DFT results

orthorhombic lanthanum niobium oxide LaNbO4 (space group Cmmm) / r2SCAN / volume per atom: 14.8 Å3/atom [lab value: LaNbO4 (C2/c): volume 13.85 Å³/atom (diffraction)]
tetragonal copper tin oxide CuSnO2 (space group I4mm) / LAK / electronic density of states near the Fermi level (within about 0.2 eV): 0.378 states/eV per atom / ⟨vF⟩: 2.388 10⁵ m/s / spin polarization near the Fermi level: -86.10 %
Sc2GaN3 (space group Immm) / MACE-MPA-0 (machine-learned potential) / heat of formation: -1.28 eV/atom
CuPt-type In0.5Ga0.5P, at 1.5 GPa / PBEsol (remark: without LO-TO splitting) / highest optical phonon frequency at Γ: 361 cm-1 [lab value: In0.5Ga0.5P (alloy, F-43m) at ambient pressure: highest zone-centre phonon 372 cm⁻¹ (infrared transmission)]